Calculated properties

At the r2SCAN+rVV10 level, KCrSe (potassium chromium selenide) in No. 129 shows a calculated density of 3.90 g/cc, a decomposition energy ΔEd (compound minus competing phases) of 189 meV atom⁻¹, a crystal binding energy relative to isolated atoms of 3.20 eV/atom and a density of states at the Fermi level of 0.04 per eV per atom. At the DFT (PBE) level, Si2B2O7 in No. 5 shows a net magnetic moment μ of 0.00 μ_B/atom. At the r2SCAN+rVV10 level, LuWN3 in Pmc21 shows a ΔHf of -1.23 eV/atom. At the DFT (PBE) level, Te in No. 65 shows a calculated density of 6.53 g/cc, a crystal binding energy relative to isolated atoms of 2.31 eV/atom and a density of states at the Fermi level of 0.66 per eV per atom. As measured, Te (P3121) has a cohesive energy of 47 kcal/mol, or 2.04 eV per atom. As measured, Te (hcp) has a density of 6240 kg/m³. At the r2SCAN meta-GGA level, Sm2CoGa3 in Pmm2 shows a volume per atom of 20.4 Å^3/atom. According to r2SCAN+rVV10, Mg2CrI6 (magnesium chromium iodide) in No. 12 has a calculated density of 4.69 g/cc, a decomposition energy ΔEd (compound minus competing phases) of 5 meV atom⁻¹ and a crystal binding energy relative to isolated atoms of 2.80 eV/atom. At the HSE06 hybrid DFT level, ordered Cs0.2Rb0.8F in No. 83 shows a theoretical band gap of 8.45 eV. According to DFT (PBE), UPdP (uranium palladium phosphide) in No. 194 has a maximum magnetic moment on an individual atom of 2.38 μ_B, a net magnetization of 0.61 T, a modulus of the electron spin polarization P(EF) of 95 % and an energy change from FM to the most stable non-FM ordering of 37 meV per magnetic atom. According to r2SCAN meta-GGA, NaIO4 in P21/c has a net magnetic moment μ of 0.00 μ_B/atom. At the HSE06+D3 level, Na2LaBiTe4 in C2/m shows a ΔHf of -1.11 eV/atom. According to r2SCAN+rVV10, MoO3 in Cmcm has a volume per atom of 14.1 Å^3/atom. Experiment gives MoO3 (Pnma) a volume of 12.69 Å³/atom (diffraction). According to r2SCAN+rVV10, CaTiFe3P3 in P4/nmm has a net magnetic moment μ of 0.66 μ_B/atom.